In6PAs3Sb2 [P3m1]
functional: r2SCAN meta-GGA
density of states within about 0.4 eV of the Fermi level: 0.430 states/eV per atom

beta-manganese dioxide [P4$_2$/mnm], manganese-site tin (Sn$_{\mathrm{Mn}}$), 1/8 substitution
functional: AM05
density of states within about 0.4 eV of the Fermi level: 0.240 states/eV per atom
spin polarisation near the Fermi level: 6.14 %
net spin moment of the cell: 2.862 μB
largest spin moment on one atom: 2.522 μB

trigonal Al$_3$CoNi$_2$ [P$\bar{3}$m1], nickel-site gold (Au$_{\mathrm{Ni}}$), x_Au = 25%
functional: r2SCAN meta-GGA
density of states within about 0.4 eV of the Fermi level: 0.536 states/eV per atom

2H-elemental silver, substitutional zinc dopant (Zn$_{\mathrm{Ag}}$), 1/36 substitution
functional: DFT (PBEsol)
remark: doubtful
density of states within about 0.4 eV of the Fermi level: 0.264 states/eV per atom

orthorhombic Si$_4$TaW [Cmmm], tantalum-site titanium (Ti$_{\mathrm{Ta}}$), 1/6 substitution
functional: DFT (PBEsol)
density of states within about 0.4 eV of the Fermi level: 0.258 states/eV per atom

Pd5NiTe6 [P-3m1]
functional: SCAN
density of states within about 0.4 eV of the Fermi level: 0.544 states/eV per atom

Ni [Fm-3m]
functional: DFT (PBE)
density of states within about 0.4 eV of the Fermi level: 1.545 states/eV per atom
spin polarisation near the Fermi level: -69.05 %
largest spin moment on one atom: 0.652 μB
lab value: ordered moment 0.6 μB (for Ni, reduced to saturation at 0 K)

trigonal NbW$_2$ [P$\bar{3}$m1]
functional: DFT (PBEsol)
density of states within about 0.4 eV of the Fermi level: 0.497 states/eV per atom

FeIr3 [Pm-3m]
functional: DFT (PBEsol)
remark: doubtful
density of states within about 0.4 eV of the Fermi level: 1.124 states/eV per atom

trigonal S$_8$Sn$_3$V [P$\bar{3}$m1]
functional: DFT-LDA
density of states within about 0.4 eV of the Fermi level: 0.422 states/eV per atom
spin polarisation near the Fermi level: 49.65 %
largest spin moment on one atom: 1.205 μB

monoclinic NbS$_6$Se$_2$W$_3$ [Pm]
functional: r2SCAN+D3(BJ)
density of states within about 0.4 eV of the Fermi level: 0.341 states/eV per atom

rhombohedral HfSe$_{10}$Zr$_4$ [R$\bar{3}$m], neutral selenium vacancy defect (Vac$_{\mathrm{Se}}$) (site 3 of 5), 45-site supercell
functional: r2SCAN meta-GGA
density of states within about 0.4 eV of the Fermi level: 0.317 states/eV per atom

Ta6CN2 [P-31m]
functional: DFT (PBEsol)
density of states within about 0.4 eV of the Fermi level: 0.329 states/eV per atom

orthorhombic HfSi$_8$Ti$_3$ [Amm2], neutral silicon vacancy defect (Vac$_{\mathrm{Si}}$) (next to 2 Hf, 4 Si and 2 Ti), 36-site supercell
functional: DFT (PBEsol)
density of states within about 0.4 eV of the Fermi level: 0.297 states/eV per atom

Te [P4/mmm], Se substituting for Te (site 1 of 2), 12.5% Se
functional: PBE+D3(BJ)
density of states within about 0.4 eV of the Fermi level: 0.559 states/eV per atom

trigonal Al$_6$Cu$_3$Pt [P3m1]
functional: r2SCAN meta-GGA
density of states within about 0.4 eV of the Fermi level: 0.237 states/eV per atom

trigonal PdSeTe [P3m1], selenium-site sulfur (S$_{\mathrm{Se}}$), 1/9 substitution
functional: DFT (PBE)
density of states within about 0.4 eV of the Fermi level: 0.441 states/eV per atom

trigonal GeSiSn [P3m1], neutral germanium vacancy defect (Vac$_{\mathrm{Ge}}$) (next to 4 Sn), 24-site supercell
functional: DFT-LDA
density of states within about 0.4 eV of the Fermi level: 0.274 states/eV per atom

CuPt-ordered AsGa$_2$Sb [R3m]
functional: DFT-LDA
density of states within about 0.4 eV of the Fermi level: 0.055 states/eV per atom

tetragonal AgCuSi$_4$Zr$_2$ [P$\bar{4}$m2]
functional: DFT (PBEsol)
remark: doubtful
density of states within about 0.4 eV of the Fermi level: 0.364 states/eV per atom

trigonal CrMo$_2$N$_4$W [P$\bar{3}$m1]
functional: DFT-LDA
density of states within about 0.4 eV of the Fermi level: 0.480 states/eV per atom

Mg3Ru2 [P4132]
functional: DFT (PBE)
density of states within about 0.4 eV of the Fermi level: 0.510 states/eV per atom

BaPtAs [P213], neutral Pt vacancy, 24-atom cell
functional: DFT (PBE)
density of states within about 0.4 eV of the Fermi level: 0.441 states/eV per atom

trigonal zirconium ditelluride [P$\bar{3}$m1], neutral lithium in an interstitial position (Li$_{\mathrm{i}}$), 27-site supercell
functional: DFT (PBEsol)
density of states within about 0.4 eV of the Fermi level: 0.348 states/eV per atom

tetragonal CoIrTi$_2$ [P4/mmm]
functional: DFT (PBE)
density of states within about 0.4 eV of the Fermi level: 0.835 states/eV per atom
largest spin moment on one atom: 1.206 μB

fcc platinum
functional: RPBE
density of states within about 0.4 eV of the Fermi level: 1.468 states/eV per atom

AlBMo MAB phase, neutral molybdenum vacancy defect (Vac$_{\mathrm{Mo}}$), 30-site supercell
functional: rSCAN
density of states within about 0.4 eV of the Fermi level: 0.296 states/eV per atom

zinc-blende GeSn, germanium-site arsenic (As$_{\mathrm{Ge}}$), x_As = 12.5%
functional: revPBE
remark: doubtful
density of states within about 0.4 eV of the Fermi level: 0.171 states/eV per atom

rhombohedral C$_5$Ti$_8$ [R$\bar{3}$m], neutral native titanium interstitial (Ti$_{\mathrm{i}}$), 26-site supercell
functional: DFT (PBEsol)
density of states within about 0.4 eV of the Fermi level: 0.529 states/eV per atom

WMo3C4 [P63/mmc], S substituting for C (next to 6 Mo), 1 in 16
functional: DFT (PBE)
density of states within about 0.4 eV of the Fermi level: 0.327 states/eV per atom

monoclinic HfS$_2$Se$_2$Te$_2$Zr$_2$ [C2], zirconium-site titanium (Ti$_{\mathrm{Zr}}$) (site 1 of 2), 1/6 substitution
functional: r2SCAN+D3(BJ)
density of states within about 0.4 eV of the Fermi level: 0.116 states/eV per atom

tetragonal BS$_3$Sc [I$\bar{4}$m2], boron-site beryllium (Be$_{\mathrm{B}}$), 1/5 substitution
functional: DFT-LDA
remark: doubtful
density of states within about 0.4 eV of the Fermi level: 0.296 states/eV per atom